DFT results

1. MnSiO₄ [I4₁md]: r2SCAN meta-GGA formation energy -2.42 eV/atom
2. MgCoO₃ (magnesium cobalt oxide) [Fddd]: r2SCAN+U maximum local magnetic moment 0.95 Bohr magnetons, magnetisation μ0M 0.00 T, min(E_non-FM) − EFM -7 meV per magnetic atom
3. MgC [R-3m]: r2SCAN+rVV10 net spin moment 0.00 μ_B/atom
4. SnGeS3 [P21/c]: HSE06 hybrid DFT calculated bandgap energy 2.04 eV [expt.: band gap 2.23 eV]
5. Ba6Bi2O11 [P1]: r2SCAN meta-GGA mass density 6.66 g/cm3, signed distance to the hull of all other phases (positive above) -44 meV/atom, cohesive energy (E_coh) 4.83 eV/atom
6. YMgScZrO6 [R3]: r2SCAN meta-GGA net spin moment 0.00 μ_B/atom
7. MoMn₃As₃ (molybdenum manganese arsenide) [Cmcm]: r2SCAN+rVV10 maximum local magnetic moment 3.69 Bohr magnetons, magnetisation μ0M 0.00 T, unsigned degree of spin polarisation at EF 0.00 %, min(E_non-FM) − EFM -35 meV per magnetic atom
8. Zr₂TiO₆ (zirconium titanium oxide) [P2₁/c]: r2SCAN meta-GGA formation energy -3.56 eV/atom
9. Si3O4 [P-1]: r2SCAN meta-GGA volume 16.3 Å3/atom
10. GaMo₃O₆ (gallium molybdenum oxide) [R3̄]: r2SCAN meta-GGA calculated minimum direct band gap 0.21 eV
11. MgRu₂O₅ (magnesium ruthenium oxide) [Pmn2₁]: r2SCAN meta-GGA volume 10.3 Å3/atom
12. Ti₆Ge (titanium germanide) [P2₁/m]: r2SCAN meta-GGA volume 16.6 Å3/atom
13. FeCd₂TlLiS₄ [P3m1]: r2SCAN meta-GGA volume 23.0 Å3/atom
14. PdGa₂O₅ (palladium gallium oxide) [P1̄]: r2SCAN meta-GGA formation energy -1.44 eV/atom
15. Ga₄SnO₈ (gallium tin oxide) [C2/m], no spin: r2SCAN+rVV10 formation energy -2.09 eV/atom
16. Cs₂MnTe₂ (cesium manganese telluride) [Ibam]: r2SCAN+rVV10 net spin moment 0.00 μ_B/atom